{"compound": "Ta₂CrSi₆", "space_group": "C222, orthorhombic", "method": "WC", "density of electronic states g(E) within roughly 0.2 eV on either side of the Fermi level [states/eV per atom]": 0.400}
{"compound": "SrPbZr₂S₆", "space_group": "Pmm2, orthorhombic", "method": "r²SCAN", "calculated band gap [eV]": 1.18}
{"compound": "Sr₂ZrPbO₆", "space_group": "Pmm2, orthorhombic", "method": "GGA-PBEsol", "hole eff. mass (directional harmonic avg.) [m_e]": 1.359}
{"compound": "2H-GaP", "method": "r²SCAN", "bulk elastic modulus [GPa]": 90, "expt.": "GaP (cubic, F-43m): bulk modulus = 89 GPa"}
{"compound": "Pt4S3Se5", "space_group": "P3m1", "system": "-2.4% biaxial strain in the (0001) plane, other dimensions held", "method": "DFT-LDA", "calculated band gap [eV]": 0.00}
{"compound": "ordered Mg₀.₅Zn₀.₅Se", "space_group": "R3m, rhombohedral", "method": "GGA-PBEsol", "minimum optical phonon frequency ω_min at the Γ point (imaginary modes negative) [cm⁻¹]": 50.75, "mean high-frequency relative permittivity": 6.020, "static refractive index n(0) averaged over directions": 2.454}
{"compound": "InYO₃", "space_group": "P3m1, trigonal", "method": "GGA-PBEsol", "minimum optical phonon frequency ω_min at the Γ point (imaginary modes negative) [cm⁻¹]": 109.7, "mean high-frequency relative permittivity": 5.050, "static refractive index n(0) averaged over directions": 2.247}
{"compound": "Cd2MgSe3", "space_group": "P3m1", "method": "GGA-PBE", "hole eff. mass (directional harmonic avg.) [m_e]": 0.268}
{"compound": "AuCuSn8", "space_group": "C222", "system": "+2% uniaxial strain along [100]", "method": "PBE+D3(BJ)", "calculated band gap [eV]": 0.00}
{"compound": "BaHgPb", "space_group": "C2/m, monoclinic", "system": "(001) biaxial strain, ε = +3%", "method": "r²SCAN", "longest Pb–neighbour distance in the first coordination sphere [Å]": 3.351, "relative change in the (001) interplanar spacing [%]": -1.435}
{"compound": "Mg₄VN₄", "space_group": "P4̄3m, cubic", "system": "(110) biaxial strain, ε = -1.2%", "method": "LAK", "density of electronic states g(E) within roughly 0.2 eV on either side of the Fermi level [states/eV per atom]": 0.284, "spin polarisation of the electronic states near the Fermi level [%]": 100, "maximum site-projected spin moment [μ_B]": 1.096}
{"compound": "CdZn₅Se₆", "space_group": "P3m1, trigonal", "method": "GGA-PBEsol", "remark": "doubtful", "static dielectric constant": 10.4}
{"compound": "ordered In₀.₂Ga₀.₈As₀.₂Sb₀.₈", "space_group": "R3m, rhombohedral", "system": "(0001) biaxial strain, ε = -2%", "method": "GGA-PBEsol", "V/N [Å^3/atom]": 27.8}
{"compound": "rock salt GaAs", "method": "PET-OMat-S (machine-learned potential)", "shear modulus (VRH average) [GPa]": 18.96, "VRH Young's modulus [GPa]": 51.45, "relative energy vs. the sphalerite-type polymorph [meV per atom]": 326.8, "polycrystalline Poisson's ratio ν (Hill average)": 0.357, "polycrystalline P-wave velocity [km s⁻¹]": 3.725, "polycrystalline transverse sound velocity [km s⁻¹]": 1.757, "expt.": "GaAs (F-43m): shear modulus = 46.6 GPa, Young's modulus = 116 GPa, Poisson's ratio = 0.24, longitudinal speed of sound = 5.24 km/s, transverse speed of sound = 3.35 km/s (single crystal, 300 K, piezoelectrically active shear mode)"}
{"compound": "InF₃", "space_group": "Pm3̄m, cubic", "method": "PBE0", "calculated band gap [eV]": 6.63, "expt.": "InF3 (R-3c): band gap = 8.2 eV"}
{"compound": "gupeiite (Fe₃Si)", "method": "GGA-PBE", "density of electronic states g(E) within roughly 0.2 eV on either side of the Fermi level [states/eV per atom]": 0.750, "average electron speed at the Fermi level [10⁵ m/s]": 2.633, "spin polarisation of the electronic states near the Fermi level [%]": -12.84, "shear modulus (VRH average) [GPa]": 95.35, "VRH Young's modulus [GPa]": 249.2, "elastic tensor component C11 [GPa]": 284.0, "expt.": "shear modulus = 88 GPa (experimental value quoted from Rausch and Kayser), Young's modulus = 200 GPa (polycrystal, 293 K, flexural resonance), C11 = 232 GPa (single crystal, 293 K, ultrasonic)"}
{"compound": "Sn2Si3Ge5", "space_group": "R3m", "method": "PET-OMAD-S (machine-learned potential)", "bulk elastic modulus [GPa]": 62}
{"compound": "ordered Mg₀.₅Zn₀.₅O", "space_group": "P3m1, trigonal", "system": "(0001) biaxial strain, ε = +1%", "method": "DFT-LDA", "relative change in the (0001) interplanar spacing [%]": -1.267}
{"compound": "FeInGaO4", "space_group": "R3m", "method": "GGA-PBE", "remark": "not the ground state", "density of electronic states g(E) within roughly 0.2 eV on either side of the Fermi level [states/eV per atom]": 0.427, "spin polarisation of the electronic states near the Fermi level [%]": -92.76, "maximum site-projected spin moment [μ_B]": 3.353}
{"compound": "TiMoRu₆", "space_group": "P6̄m2, hexagonal", "system": "(112̄0) biaxial strain, ε = -0.8%", "method": "PET-MAD-S 1.6 (machine-learned potential)", "V/N [Å^3/atom]": 13.9}
{"compound": "SiO₂", "space_group": "P6₄22, hexagonal", "system": "(0001) biaxial strain, ε = +1.5%", "method": "MS2", "m_e* [m_e]": 0.51, "expt.": "SiO2 (amorphous): electron mass = 0.5 m_e (film, tunnelling effective mass, thermally grown thin oxide, Fowler-Nordheim tunnelling)"}
{"compound": "hexagonal-diamond Ge", "space_group": "P6₃/mmc, hexagonal", "method": "r²SCAN", "minimum optical phonon frequency ω_min at the Γ point (imaginary modes negative) [cm⁻¹]": 57.61}
{"compound": "MnP-type NiSi", "method": "GGA-PBE", "V/N [Å^3/atom]": 12.2, "expt.": "volume = 12.09 Å³/atom (diffraction)"}
{"compound": "ordered InGa₀.₅Al₀.₅S₃", "space_group": "P6̄m2, hexagonal", "method": "GGA-PBE", "V/N [Å^3/atom]": 21.5}